Co (space group Fm-3m) by GGA-PBE => average volume per atom 10.9 Å3/atom; vs experimental value: volume = 11.13 Å³/atom (291 K, diffraction)
cubic BaZrO3 (space group Pm-3m) by GGA-PBEsol => average volume per atom 14.6 Å3/atom; vs experimental value: volume = 14.73 Å³/atom (diffraction)
SbAsFeGaO6 (space group R3), superlattice, 1/1 stacking by LDA (remark: not the ground state) => largest on-site spin moment 4.053 μ_B
AlInGa2Sb4 (space group P3m1), superlattice, 1/1 stacking by HSE06 => calculated energy band gap 0.00 eV
In2PAs (space group P-4m2) by PBEsol+D3(BJ) => average volume per atom 26.5 Å3/atom
Al2AsP (space group R3m), 1 + 1 superlattice by PBE+D3(BJ) => G_VRH 43.50 GPa, polycrystalline Young's modulus (Hill) 110.6 GPa, Poisson's ratio (Voigt–Reuss–Hill average) 0.271, empirically predicted hardness HV 6.568 GPa, polycrystalline longitudinal elastic wave velocity vl 6.702 km s⁻¹, vt (polycrystal) 3.756 km s⁻¹
Ba6PNBi2 (space group P-3m1), superlattice, 1/1 stacking by PBE+D4 => ΔEf -0.84 eV atom⁻¹
MoWGe2Si2 (space group Cmmm), superlattice, 1/1 stacking by PBEsol+SOC => mean density of states in a window of roughly ±0.4 eV centred on EF 0.197 states/eV per atom
SrPtAl (space group P-6m2) by PET-OMat-S (machine-learned potential) => G_VRH 14.51 GPa, polycrystalline Young's modulus (Hill) 39.97 GPa, C11 98.51 GPa, C12 81.70 GPa, C13 36.39 GPa, C33 49.08 GPa
Ta4MoWCo2 (space group P4/mmm), superlattice, 1/1 stacking by revTPSS => net magnetization 0.26 Bohr magnetons per atom
Bi2ScFeO6 (space group R3), superlattice, 1/1 stacking by GGA-PBE => ΔEf -1.75 eV atom⁻¹
MgSeO (space group R3m) by MACE-MPA-0 (machine-learned potential) => B0 90 GPa
Zn2TeSe (space group P3m1) by Stillinger-Weber (force field) => G_VRH 32.72 GPa, polycrystalline Young's modulus (Hill) 86.15 GPa, C11 132.4 GPa, C12 63.30 GPa, C13 49.15 GPa, C33 118.8 GPa
Au3CuSb4 (space group P2/m) by GGA-PBE => average volume per atom 23.3 Å3/atom
HgZnSeTe (space group P3m1) by GGA-PBEsol => a 4.309 Å, unit-cell parameter c 7.060 Å, ρ_calc 6.911 g cm⁻³, mean nearest-neighbour distance 2.546 Å, average distance between Se and its 4 nearest neighbours 2.611 Å
CsRbCu2S4 (space group Amm2), 1 + 1 superlattice by HSE06 => calculated energy band gap 1.57 eV
Zn4SSe2Te (space group I-42m) by MACE-MPA-0 (machine-learned potential) => G_VRH 25.87 GPa, polycrystalline Young's modulus (Hill) 67.18 GPa, C11 79.50 GPa, C12 45.27 GPa, C13 45.26 GPa, C33 70.29 GPa
NbSSe, sheet by PBE+D3(BJ) => ΔEf -0.91 eV atom⁻¹
LaPtSi (space group I41md) by r²SCAN => ρ_calc 9.021 g cm⁻³, mean nearest-neighbour distance 2.693 Å, a 4.278 Å, unit-cell parameter c 14.57 Å, average distance between Si and its 3 nearest neighbours 2.449 Å; vs experimental value: a = 4.25, c = 14.525 Å (polycrystal, powder XRD)
WSeTe, 2D form, bilayer, one layer rotated by 180°, Se directly above Te by HSE03 (remark: doubtful) => valence band maximum below the vacuum level 4.23 eV
AlBN2 (space group P3m1) by WC => electron effective mass m* 0.49 m₀
calcium chloride (CaCl2), 2D form by r2SCAN+D3(BJ) (remark: doubtful: it includes the strain energy of another functional's geometry) => ΔEf -2.72 eV atom⁻¹
NaLiAl2S4 (space group P3m1), superlattice, 3/3 stacking by GGA-PBE => ρ_calc 2.003 g cm⁻³, mean nearest-neighbour distance 2.280 Å, a 3.840 Å, unit-cell parameter c 41.31 Å, average distance between Li and its 3 nearest neighbours 2.329 Å, average distance between Na and its 3 nearest neighbours 2.578 Å
Ti2TaNbRu4 (space group P4/mmm), superlattice, 1/1 stacking by MACE-MPA-0 (machine-learned potential) => G_VRH 65.36 GPa, polycrystalline Young's modulus (Hill) 178.1 GPa, C11 346.6 GPa, C12 129.1 GPa, C13 178.7 GPa, C33 277.7 GPa
TiMoSiGe (space group P3m1), superlattice, 3/3 stacking by r²SCAN => calculated energy band gap 0.00 eV
hafnium disulfide (HfS2), 2D form by PBE+D3(BJ) => valence band maximum below the vacuum level 6.33 eV
PdAuSn4Bi4 (space group C2), superlattice, 1/1 stacking by MACE-MPA-0 (machine-learned potential) => θD from the mean sound velocity 110.1 K
BiSbSeTe2, sheet by r2SCAN+D3(BJ) (remark: doubtful) => valence band maximum below the vacuum level 5.29 eV
CuIr (space group P4/nmm), 2 + 2 superlattice by GGA-PBE => mean density of states in a window of roughly ±0.4 eV centred on EF 0.754 states/eV per atom, G_VRH 102.1 GPa, polycrystalline Young's modulus (Hill) 264.0 GPa, Drude ħω_p (rms average over x, y and z) 4.675 eV, in-plane Drude plasma frequency 4.682 eV, c-axis Drude plasma frequency 4.661 eV
Mn2S2TeSe (space group Pm), superlattice, 1/1 stacking by LDA => mean density of states in a window of roughly ±0.4 eV centred on EF 0.577 states/eV per atom, spin polarization ratio near the Fermi energy -24.73 %, largest on-site spin moment 2.571 μ_B
AlGaAsSb (space group Pm), superlattice, 1/1 stacking by LDA => ρ_calc 4.818 g cm⁻³, mean nearest-neighbour distance 2.490 Å, a 7.176 Å, lattice constant b 4.153 Å, unit-cell parameter c 7.192 Å, β (conventional cell) 109.3 deg
face-centered cubic platinum by GGA-PBE => mean density of states in a window of roughly ±0.4 eV centred on EF 1.553 states/eV per atom